Calculations on a sheet of W2S3Se [P2/m] (1 layer) with PBE0@PBE (remark: doubtful) yield an electron affinity of 3.3 eV.
Experimentally, C (graphene, P63/mmc) has a work function of 4.39 eV (monolayer, threshold X-PEEM). With rSCAN, we obtain for an isolated sheet of graphite (carbon) [P6_3/mmc, #194] (layer number N = 1) (remark: doubtful) a work function of 4.4 eV.
Calculations on As substituting for S in wurtzite CdS [P63mc] (1 in 18) with PET-OMat-S+D3(BJ) (machine-learned potential) yield a substitution energy of 2.2 eV.
With GGA-PBEsol, we obtain for a (100)-oriented surface of Li2CrF6 [P4_2/mnm, #136] (9.1 Å thick) a net moment of 0.2 μB per atom.
With PBE+D3(BJ), we obtain for a (110)-oriented surface of zinc blende aluminum arsenide [F-43m, #216] (12.2 Å thick) a surface energy of 1.0 J/m².
With revTPSS, we obtain for MnFeSb [P-62m, #189] (remark: doubtful: it includes the strain energy of another functional's geometry) an energy of formation of 0.1 eV per atom.
With PBE+D3(BJ), we obtain for an isolated sheet of Sb2SeTe2 [R3m, #160] (layer number N = 1) a cleavage energy of 0.5 J/m².
With GGA-PBEsol, we obtain for a (110) film of In (about 15 Å thick, with Al for the outermost In) (remark: doubtful) a density of states within about 0.2 eV of the Fermi level of 0.477 states/eV per atom.
With PET-MAD-S 1.6 (machine-learned potential), we obtain for a neutral arsenic antisite on the ruthenium site (AsRu) in RuAsP [Pmn2_1, #31] (supercell size: 24 atoms, reference: pure elements) a defect formation energy of 3.6 eV.
Calculations on a (100)-oriented surface of Sr2CuO2Br2 [I4/mmm, #139] (6.0 Å thick) with LDA yield a work function of 4.5 eV.
Calculations on a (100)-oriented surface of lithium gallium sulfide [Pmn2_1, #31] (17.1 Å thick) with MACE-MPA-0+D3(BJ) (machine-learned potential) yield a surface energy of 0.5 J/m².
Calculations on PdCu7 [Pmmm, #47] with LDA yield a density of states within about 0.4 eV of the Fermi level of 0.297 states/eV per atom.
With GGA-PBEsol, we obtain for YScNb2O8 [P2] an energy of formation of -3.2 eV per atom.
With PET-OMat-S (machine-learned potential), we obtain for CoCuAl [I4mm] a bulk modulus of 152 GPa.
Experiment gives Ca2Mn3O8 (C2/m) a = 11.008, b = 5.84, c = 4.937 Å (4 K, neutron powder diffraction, on the paper's own axes). Calculations on Ca2Mn3O8 [C2/m, #12] with r²SCAN yield a lattice constant a of 11.05 Å, a lattice constant b of 5.833 Å, a lattice constant c of 4.941 Å, a density of 4.128 g/cm³, a mean distance to the nearest neighbour of 1.942 Å and a β of the conventional cell of 109.6 °.
With LDA, we obtain for nitrogen replacing sulfur (NS) (site 2 of 3) in titanium trisulfide [P2_1/m, #11] (sublattice concentration 1/24) (remark: doubtful: the moment doesn't fit the electron count, so bands are partly filled on this k-mesh) a net spin moment of the cell of 0.785 μB and a largest spin moment on one atom of 0.107 μB.
With r²SCAN, we obtain for a neutral antimony antisite on the tellurium site (SbTe) (site 2 of 2) in Sb2OTe2 [C2/m, #12] (supercell size: 30 atoms, reference: pure elements) (remark: doubtful: it includes the strain energy of another functional's geometry) a defect formation energy of 0.8 eV.
With GGA-PBEsol, we obtain for a neutral gallium antisite on the arsenic site (GaAs) in Ga3PAsSb [P3m1, #156] (24-atom supercell) a density of states within about 0.4 eV of the Fermi level of 0.207 states/eV per atom.
Calculations on an isolated sheet of 2H-tin(IV) sulfide (layer number N = 1) with r2SCAN+D3(BJ) (remark: doubtful: it includes the strain energy of another functional's geometry) yield an energy of formation of -0.5 eV per atom.
In the lab, SiC (F-43m) shows a band gap of 2.3 eV (β, sphalerite, 298 K). Calculations on 3C-silicon carbide [F-43m, #216] with GGA-PBEsol yield a computed band gap of 1.2 eV.
Measurements on InN (P63mc) find an electron affinity of 5.8 eV (approximate value). Calculations on a (10-10)-oriented surface of wurtzite indium(III) nitride [P6_3mc, #186] (6.1 Å thick) with PBE+D3 yield an electron affinity of 4.4 eV.
With GGA-PBE, we obtain for InGa2Sb3 [P3m1, #156] a lattice constant a of 4.486 Å and a lattice constant c of 11.01 Å.
Calculations on the (11-20) surface of In3NPAs [P3m1] (4.0 Å film) with GGA-PBEsol yield a mean distance to the nearest neighbour of 2.299 Å, a distance between the film's outermost nuclei of 2.955 Å and a shortest distance between two atoms of 2.063 Å.
With rVV10, we obtain for PbGeBr2I2 [P2/m, #10] a mean spacing of the layers of 6.619 Å.